hybrid DFT (HSE06) predicts that Sc3MgO in Pm-3m (on the lattice of Sc3ZnO) has a computed E_g of 0.00 eV. TASK predicts that MgSrSe2 in R3m has a CBM effective mass of 0.62 m₀. DFT (PBEsol) predicts that CuZn2AlSe4 in I-42m has a hole effective mass m_h* harmonically averaged over directions of 0.286 m₀, a VRH shear modulus G of 29.31 GPa, a Young's modulus E in the Hill approximation of 77.01 GPa, a stiffness matrix element C11 of 93.26 GPa and a stiffness matrix element C12 of 56.00 GPa. GW (G₀W₀@PBEsol) gives SiBr4 (silicon(IV) bromide) in I-42m (at 1 GPa) a computed minimum direct energy gap of 6.894 eV. DFT (r2SCAN) predicts that GaCo3Mg2 in R-3m (+1% biaxial strain in the (0001) plane) has an electronic DOS in a window of about ±0.2 eV centered on the Fermi energy of 0.343 states/eV per atom, a spin polarization near E_F of -22.11 %, a maximum site-projected spin moment of 1.615 μB, a total energy per atom referenced to zero strain of 2.462 meV per atom and a mean biaxial stress (tension positive) of 2.700 GPa. r²SCAN+rVV10 predicts that Ba4S3O in C2/m has a hole effective mass m_h* harmonically averaged over directions of 0.589 m₀. DFT (PBEsol) gives Rh2Re in Cmcm (-2% biaxial strain in the (010) plane) a volume per atom of 13.4 Å³/atom. r²SCAN+D3(BJ) predicts that V2NbSiC4 in P3m1 has an enthalpy of formation of -0.02 eV/atom. r²SCAN+D3(BJ) gives PtTiS2Se2 in P3m1 (-3% uniaxial strain along [1-100], other dimensions held) (remark: without LO-TO splitting) a maximum zone-center phonon frequency (no LO-TO splitting) of 361 cm^-1. DFT (PBEsol) gives CdZnMg4Se6 in P1 an average high-frequency dielectric constant of 5.498 and a zero-frequency electronic refractive index (directional average) of 2.345. DFT (r2SCAN) gives Au3InSb in P-6m2 a volume per atom of 22.3 Å³/atom. DFT (r2SCAN) predicts that Sc2AsSe in C2/m has a volume per atom of 20.5 Å³/atom. rVV10 predicts that GaSnNaF6 in P3 (on the lattice of InSnGaF6) has an average nearest-neighbor distance of 2.036 Å and an average distance from the Na site to its 6 nearest neighbors of 2.595 Å. hybrid DFT (HSE06) predicts that GaCuLu in P63/mmc has a stiffness matrix element C33 of 109.7 GPa, a stiffness matrix element C44 of 56.65 GPa, an isotropic Poisson ratio (VRH) of 0.228, a longitudinal sound velocity v_l (polycrystalline) of 4.184 km s⁻¹, a transverse acoustic velocity v_T in polycrystalline form of 2.484 km s⁻¹ and a Θ_D (elastic) of 309.8 K. DFT (LDA) predicts that TiSTe in P-6m2 (at 4.5 GPa) has a volume per atom of 19.2 Å³/atom. RPA@PBEsol predicts that MoPt2Au in P4/mmm (remark: doubtful: it includes the strain energy of another functional's geometry) has an enthalpy of formation of -0.23 eV/atom. r²SCAN-L gives 1T-platinum ditelluride (+1% uniaxial strain along [11-20]) an electronic DOS in a window of about ±0.2 eV centered on the Fermi energy of 0.400 states/eV per atom, an average Fermi velocity of 4.775 10⁵ m/s, a total energy per atom referenced to zero strain of 0.777 meV per atom and a uniaxial stress (tension positive) of 0.935 GPa. DFT (r2SCAN) predicts that Ruddlesden–Popper Ti3Sr4O10 (+1.6% biaxial strain in the (110) plane, other dimensions held) (remark: without LO-TO splitting) has a maximum zone-center phonon frequency (no LO-TO splitting) of 694 cm^-1. OFR2 predicts that PdPt5Ge2Si in Amm2 has a volume per atom of 14.9 Å³/atom. DFT (r2SCAN) predicts that Al2ZnSc3 in P4/mmm (remark: without LO-TO splitting) has a maximum zone-center phonon frequency (no LO-TO splitting) of 291 cm^-1. r²SCAN+D3(BJ)-ATM gives thortveitite (Sc2Si2O7) in C2/m (-3% biaxial strain in the (100) plane) an ε(0) of 9.6. optB88-vdW gives ZrN (zirconium(III) nitride) in P-62m an electronic DOS in a window of about ±0.2 eV centered on the Fermi energy of 0.717 states/eV per atom. Experiment gives unstrained HfSiO4 (I41/amd) a thermal conductivity of 13.3 W/(m K) (polycrystal, 97.6% dense, 303 K, laser flash and hot disk) and a thermal conductivity of 11 W/(m K) (polycrystal, 295 K). PET-MAD-S 1.6 (machine-learned potential) gives HfSiO4 in I41/amd (+1% biaxial strain in the (100) plane) an average κ_L at 300 K of 17.98 W/m·K, a basal-plane (⊥ c) lattice thermal conductivity at T = 300 K of 16.78 W/m·K, a phonon thermal conductivity along the c-axis at 300 K of 20.37 W/m·K and an average κ_L at 300 K (isotopically pure) of 18.11 W/m·K. DFT (PBEsol) gives PbZrY in P4/nmm an electronic DOS in a window of about ±0.2 eV centered on the Fermi energy of 0.847 states/eV per atom, a VRH shear modulus G of 33.11 GPa, a Young's modulus E in the Hill approximation of 86.79 GPa, a stiffness matrix element C11 of 103.1 GPa, a stiffness matrix element C12 of 75.29 GPa and a stiffness matrix element C13 of 44.47 GPa. SCAN+rVV10 predicts that GaRu4Sr2GeAs2 in Amm2 has a computed E_g of 0.00 eV. hybrid DFT (HSE06) predicts that Cu2IrCo3Ba2 in Pm (remark: doubtful) has an enthalpy of formation of -0.03 eV/atom. r²SCAN+rVV10 predicts that Ta4Nb3V in P4/mmm has a computed E_g of 0.00 eV. DFT (PBEsol) predicts that TaH in Cccm has a transverse acoustic velocity v_T in polycrystalline form of 2.257 km s⁻¹ and a Θ_D (elastic) of 349.8 K. PBEsol+DMFT predicts that AlIr2Nb in Fm-3m has a computed E_g of 0.00 eV. DFT (PBEsol) predicts that SrB2SiO6 in R-3 has a B_0 of 138 GPa. PET-OMat-S (machine-learned potential) gives Ga4AuCuLa6 in I4/mmm a B_0 of 53 GPa. r²SCAN+D3(BJ) predicts that GaInLi2Te4 in I-4 has an ε(0) of 9.0.